LDA gives BaNiO₂ in Cmcm, orthorhombic (+3.6% shear strain between [001] and [010]) an E(ε) − E(0) of 1.337 meV/atom and a τ of 0.810 GPa. rVV10 predicts that Ga₂AlTe₃ in C2/m, monoclinic (+2.4% uniaxial strain along [010], other dimensions held) (remark: without LO-TO splitting) has a highest-frequency Γ mode without LO–TO splitting of 346 cm-1. r2SCAN gives Ru₇Pd in Im-3m, cubic (on the lattice of Fe7Pd) a mean NN distance of 2.518 Å and an avg. NN distance at the Ru site (8 neighbors) of 2.518 Å. SevenNet-0 (machine-learned potential) gives Ag2GeSeTe in P21/m an enthalpy of formation of -0.09 eV/atom. r2SCAN+rVV10 gives LaHf₂NbO₈ in I-4, tetragonal an enthalpy of formation of -3.56 eV/atom. HSE06 predicts that RhSbS in P213 has a calculated E_g^dir of 1.836 eV. r2SCAN+rVV10 gives Ca₂Pb₃O₈ in C2/m, monoclinic a mean atomic volume of 15.1 Å3/atom. PBEsol predicts that ordered In₀.₂₅Ga₀.₅Al₀.₂₅P in C2/m, monoclinic (on the lattice of InGa2AlAs4) has a softest optical mode frequency at q = 0 (negative if unstable) of -74.23 cm-1. HSE12+SOC gives CaRuAl₂ in P4/mmm, tetragonal a density of states within about 0.2 eV of the Fermi energy of 0.266 states/eV per atom and a mean Fermi velocity ⟨v_F⟩ of 6.837 10⁵ m/s. HSE06 predicts that RbCsAg₃AuP₂ in Cm, monoclinic has an enthalpy of formation of -0.28 eV/atom. r2SCAN gives ordered Mg₂.₅Cd₀.₅Pt₂Au in I4/mmm, tetragonal (at 10 GPa) a unit-cell parameter a of 4.200 Å, a cell parameter along the c axis of 20.81 Å, a ρ of 12.74 g/cm³, a mean NN distance of 2.689 Å, a shortest Pt nearest-neighbour distance of 2.653 Å and a longest Pt bond length in the first coordination shell of 2.970 Å. r2SCAN predicts that TaV7W2Cr2 in I4mm has a density of states within about 0.4 eV of the Fermi energy of 1.171 states/eV per atom, a highest Gamma-point phonon wavenumber of the calculated cell of 294.8 cm-1 and a formation energy referenced to the P4/mmm phases of Ta₄WCr and V₄WCr of 13.96 meV/atom. r2SCAN predicts that ScNb₂Mo in Immm, orthorhombic has a ρ of 7.354 g/cm³, a mean NN distance of 2.727 Å, a unit-cell parameter a of 3.296 Å, a length of lattice vector b of 4.837 Å, a cell parameter along the c axis of 9.254 Å and an avg. NN distance at the Sc site (14 neighbors) of 3.085 Å. r2SCAN gives K₂CdSiS₄ in C2, monoclinic an enthalpy of formation of -1.17 eV/atom. revTPSS predicts that Mg3ZnO4 in Cmmm has a calculated band gap of 3.47 eV. evGW0@r2SCAN gives NaPH2 in Imm2 a calculated E_g^dir of 4.241 eV. LDA gives Nb₂Te in P4/nmm, tetragonal a density of states within about 0.2 eV of the Fermi energy of 0.768 states/eV per atom. r2SCAN predicts that Sn₃MgSe₂Te₂ in R3m, rhombohedral has an enthalpy of formation of -0.52 eV/atom. mBEEF gives SrPtP in P-6m2, hexagonal a mean atomic volume of 22.0 Å3/atom. HISS+SOC gives PdAu₂Sn₄ in R-3m, rhombohedral (+3% uniaxial strain along [0001]) a calculated band gap of 0.00 eV. rVV10 gives tungsten pentafluoride (WF₅) in C2/c, monoclinic (+1.2% biaxial strain in the (001) plane) (remark: without LO-TO splitting) a highest-frequency Γ mode without LO–TO splitting of 686 cm-1. In experiments on unstrained WF5 (C2/m), the highest zone-centre phonon is 751 cm⁻¹ (powder, 295 K, ATR infrared spectroscopy). vdW-DF-C09 predicts that AgH₄MoNO₄ in I-4, tetragonal has an enthalpy of formation of -1.07 eV/atom. r2SCAN predicts that ordered Ba₀.₈Sr₀.₂Te in R-3m, rhombohedral (+1.2% uniaxial strain along [0001]) has a calculated band gap of 2.00 eV. r2SCAN gives LaY₂AlC in P4/mmm, tetragonal (remark: doubtful: the cell and its end members may not have kept one structure) a formation energy referenced to the Pm-3m phases of Y₃AlC and La₃AlC of 43.09 meV/atom.